PET-OMAD-S (machine-learned potential) predicts that wurtzite AsIn (-4.5% biaxial strain in (0001), no Poisson relaxation) has a lowest optical phonon at the zone centre (negative if imaginary) of 27.42 cm⁻¹.

Experiment gives unstrained SZn (sphalerite, F-43m) a band gap of 3.54 eV (298 K). PBEsol predicts that SZn [P6_3mc] (+1.6% biaxial strain in (0001), no Poisson relaxation) has a calculated band gap of 1.91 eV.

optB88-vdW predicts that ordered Ta0.5Nb0.5Si0.75Ge0.25 [Pm] (remark: doubtful: it includes the strain energy of another functional's geometry) has a formation energy of -0.16 eV/atom.

PBEsol gives Nb2O8TiV [C2/m] (shear strain of +1.5% between the [010] and [001] directions) a density of states within about 0.4 eV of the Fermi level of 0.462 states/eV per atom, a spin polarisation near the Fermi level of 53.02 %, a largest spin moment on one atom of 1.596 μB, an energy relative to the unstrained cell of 0.756 meV/atom and a shear stress of 1.481 GPa.

MACE-MPA-0 (machine-learned potential) gives HfPd5 [F-43m] a volume of 16.7 Å³/atom.

PBE predicts that MoFeB2 [I41md] has a density of states within about 0.2 eV of the Fermi level of 0.455 states/eV per atom, a spin polarisation near the Fermi level of -26.52 % and a largest spin moment on one atom of 1.702 μB.

PET-MAD-S 1.6 (machine-learned potential) predicts that Ta3W4 [R3] (shear strain of +4.5% between the [1-100] and [11-20] directions) has an energy relative to the unstrained cell of 9.063 meV/atom and a shear stress of 3.961 GPa.

PET-OMat-S (machine-learned potential) gives AsCa4O3Rb [P-6m2] a volume of 25.1 Å³/atom.

SevenNet-l3i5 (machine-learned potential) predicts that TaNbCN [C2] has a volume of 11.4 Å³/atom.

Experimentally, unstrained TeZn (P63mc) has a volume of 27.59 Å³/atom (diffraction). r2SCAN predicts that hexagonal TeZn [P6_3mc] (uniaxial [0001] strain of -1%) has a volume of 28.4 Å³/atom.

PBEsol predicts that ordered MgIn0.5Al1.5O4 [R-3m] (under biaxial strain of -1.5% in the (10-10) plane) has a volume of 10.1 Å³/atom.

rev-vdW-DF2 gives Sn2Ge2Se3Te [Pm] (-0.75% biaxial strain in the (001) plane) a longest distance from Ge to its first shell of neighbours of 2.832 Å and a strain normal to the (001) plane of 0.368 %.

r2SCAN predicts that CN4Ti5 [I4/m] has a formation energy of -1.82 eV/atom.

LDA gives B2CoPt [I-4m2] a volume of 9.0 Å³/atom.

rSCAN predicts that Ga3Ir2La2Sb3 [Cm] (under biaxial strain of +1% in the (001) plane) has a density of states within about 0.2 eV of the Fermi level of 0.316 states/eV per atom.

PBE+D3(BJ) predicts that ordered GaTe0.25Se0.25S0.5 [P3m1] (under biaxial strain of -2.4% in the (0001) plane) has an energy relative to the unstrained cell of 10.68 meV/atom and a mean in-plane stress, positive in tension of -2.953 GPa.

rSCAN gives InBN2 [P3m1] a hole mass (harmonic mean over directions) of 0.428 m_e.

As measured, ClK (Fm-3m) at ambient pressure has a band gap of 8.5 eV. HSE06 gives rock-salt ClK (2 GPa) a calculated band gap of 6.78 eV.

PET-OMat-S (machine-learned potential) predicts that Ge2Si2TaW [Amm2] has a volume of 15.0 Å³/atom.

PBE gives ordered CsCl0.5Br0.5 [C2/m] (under biaxial strain of +1.6% in the (001) plane) a calculated smallest direct gap of 4.386 eV.

PBEsol gives BiIn2LaO6 [P-3m1] (under biaxial strain of -1.6% in the (0001) plane) an electron effective mass of 0.52 m_e.

PBE predicts that delta-H2Zr [Fm-3m] has a lowest optical phonon at the zone centre (negative if imaginary) of 1047 cm⁻¹.

Measurements on O4TaY (P2/c) find an optical gap of 5.1 eV (at an unstated temperature, from absorption and luminescence, on a powder). PBEsol predicts that M'-type O4TaY (uniaxial [010] strain of +2%) has a calculated band gap of 4.03 eV.

Experimentally, SnSb (rhombohedral, incommensurately modulated superlattice, R-3m) has a Debye temperature of 208 K (calorimetric, specific heat). PBE gives rock-salt SnSb [Fm-3m] a Poisson's ratio (Hill average) of 0.273, a longitudinal speed of sound in a polycrystal of 3.582 km/s, a transverse speed of sound in a polycrystal of 2.003 km/s and an elastic Debye temperature of 213.2 K.